DFT results

Compound  Space group  Functional  Average volume per atom [Å3/atom]  measured
beta-platinic oxide  Pnnm, No. 58  DFT-r2SCAN  10.7  -
Li2ThTe3  C2/m, No. 12  r²SCAN+rVV10  29.3  -
BaInGeH  R3m, No. 160  r²SCAN+rVV10  24.3  -
rhombohedral yttrium oxide chloride  -  r²SCAN+D4  19.4  YOCl (P4/nmm): volume = 16.75 Å³/atom (diffraction)
AcS  Fm-3m  r²SCAN+rVV10  28.0  -
Ag2HgO2  I4/mmm, No. 139  r²SCAN+rVV10  15.6  Ag2HgO2 (P43212): volume = 16.05 Å³/atom (diffraction)
Ti4Sn2C3  R-3m, No. 166  DFT-r2SCAN  13.9  -
KAcTe2  Fm-3m, No. 225  r²SCAN+rVV10  33.9  -
Mg2Ti3CdC2  P3m1, No. 156  DFT-r2SCAN  15.4  -
RbLiO  P4/nmm, No. 129  optB86b-vdW  15.3  RbLiO (Pnma): volume = 17.11 Å³/atom (diffraction)
Lu2BeO4  Pnma, No. 62  DFT-r2SCAN  12.0  -
Sc2Rh5B2Te  P4/mbm, No. 127  DFT-r2SCAN  14.0  -